With DFT-LDA, we obtain for an isolated sheet of I6 Mg2 V1 in C2/m (layer number N = 1) a magnetic moment of 0.33 Bohr magnetons per atom. Calculations on a (101̄0)-oriented film of Al5 V1 (~13 Å thick ({11-20} of the parent hexagonal lattice), outermost Al replaced by Ga) with r²SCAN (remark: doubtful) yield a magnetic moment of 0.17 Bohr magnetons per atom. Calculations on Al3 Cu1 Ti2 in P6₃/mmc with r²SCAN yield a magnetic moment of 0.29 Bohr magnetons per atom. Calculations on a (0001) slab of Co3 Fe2 in R3̄m (8.1-Å-thick slab) with GGA-PBEsol yield a magnetic moment of 2.09 Bohr magnetons per atom. Calculations on a (100) slab of Co3 Pd1 in I4/mmm (7.2-Å-thick slab) with r²SCAN+rVV10 yield a magnetic moment of 1.53 Bohr magnetons per atom. Calculations on a (110) slab of Cu3 Ni1 in P4/mmm (3.5-Å-thick slab) with mBEEF yield a magnetic moment of 0.17 Bohr magnetons per atom. With r²SCAN, we obtain for Fe1 Mn5 in Cmmm (remark: doubtful) a magnetic moment of 1.05 Bohr magnetons per atom. With r²SCAN, we obtain for Hf1 Mo1 O9 W1 in P4mm (remark: doubtful: two programs disagree under PBEsol) a magnetic moment of 0.17 Bohr magnetons per atom. With GGA-PBEsol, we obtain for a (100) slab of Ni3 Rh1 in I4/mmm (3.5-Å-thick slab) a magnetic moment of 0.84 Bohr magnetons per atom. With r²SCAN, we obtain for a (112̄0) slab of Gd1 Se2 Tl1 in R3̄m (4.1-Å-thick slab) a magnetic moment of 1.75 Bohr magnetons per atom. With r²SCAN, we obtain for a (100) slab of Cr2 Si2 Yb1 in I4/mmm (5.6-Å-thick slab) (remark: 4f moments left out) a magnetic moment of 1.41 Bohr magnetons per atom. With r²SCAN, we obtain for a (112̄0) slab of Ba1 F6 Os1 in R3̄m (3.8-Å-thick slab) a magnetic moment of 0.25 Bohr magnetons per atom. Calculations on a (010) slab of Ca2 Ni1 O6 W1 in P2₁/c (8.3-Å-thick slab) with GGA-PBEsol yield a magnetic moment of 0.20 Bohr magnetons per atom. Calculations on a (001) slab of Co8 Mo1 in I4/mmm (7.0-Å-thick slab) with GGA-PBEsol (remark: doubtful) yield a magnetic moment of 1.10 Bohr magnetons per atom. With GGA-PBEsol, we obtain for a (110)-oriented film of Al2 Fe1 Mn1 (slab thickness of about 8 Å) a magnetic moment of 0.94 Bohr magnetons per atom. With DFT-LDA, we obtain for B2 Fe1 Mn1 in Amm2 a magnetic moment of 0.94 Bohr magnetons per atom. Experiment gives B2 Fe1 Mn1 (alloy, Pnma) a saturation moment per atom of 0.6816 μB (magnetometry). With r²SCAN+rVV10, we obtain for the (11-20) surface of LiCrSe2 in R-3m (7.3 Å film) a magnetic moment of 0.75 Bohr magnetons per atom. With r²SCAN, we obtain for a (001) film of Pd4Ni (about 9 Å thick ({100} on the underlying cubic axes)) a magnetic moment of 0.40 Bohr magnetons per atom. With GGA-PBEsol, we obtain for a (100) slab of Ni1 Sb2 Tb1 in P4/nmm (8.6-Å-thick slab) a magnetic moment of 1.44 Bohr magnetons per atom. With GGA-PBEsol, we obtain for a (101̄0)-oriented film of Cr1 Ge1 Ta1 (≈12-Å-thick layer, indices in the ordered crystal's lattice basis) a magnetic moment of 0.24 Bohr magnetons per atom. With r²SCAN, we obtain for a (100) slab of Ga1 Mn1 Ni2 in I4/mmm (7.5-Å-thick slab) a magnetic moment of 1.17 Bohr magnetons per atom. With r²SCAN, we obtain for NdAuSb2 in P4/nmm a magnetic moment of 0.82 Bohr magnetons per atom. Calculations on the (11-20) surface of Co3PtNi2 in P3m1 (5.1 Å film) with GGA-PBEsol yield a magnetic moment of 1.18 Bohr magnetons per atom. With HSE, we obtain for the (010) surface of CoCu2Al in C2/m (8.1 Å film) a magnetic moment of 0.44 Bohr magnetons per atom. Calculations on a (010) slab of Fe1 N6 Ti5 in C2/m (13.4-Å-thick slab) with HSE12s (remark: not the ground state) yield a magnetic moment of 0.31 Bohr magnetons per atom. Calculations on a (101) film of Mn3N2 (about 11 Å thick, with Co for the outermost Mn) with HSE yield a magnetic moment of 1.62 Bohr magnetons per atom. With HISS, we obtain for a (100) slab of Hf1 Ni8 in I4/mmm (7.6-Å-thick slab) a magnetic moment of 0.58 Bohr magnetons per atom. With r²SCAN, we obtain for a (010) slab of Fe1 O6 Ta2 in C2/m (7.5-Å-thick slab) a magnetic moment of 0.44 Bohr magnetons per atom. Calculations on a (010)-oriented film of Ge1 Mn2 Rh3 (≈13-Å-thick layer, indices in the ordered crystal's lattice basis) with HSEsol yield a magnetic moment of 1.61 Bohr magnetons per atom. With HSE06+D3(BJ), we obtain for Mn2 Nb1 S6 in C2/m (remark: doubtful: the cells may be in different spin or electronic states, so their differences needn't come from the stated change) a magnetic moment of 0.75 Bohr magnetons per atom. Calculations on Fe1 Ni5 in P4/mmm with HSE yield a magnetic moment of 1.15 Bohr magnetons per atom. With PBEsol+SOC, we obtain for Gd1 In1 O3 in Pnma a magnetic moment of 1.39 Bohr magnetons per atom.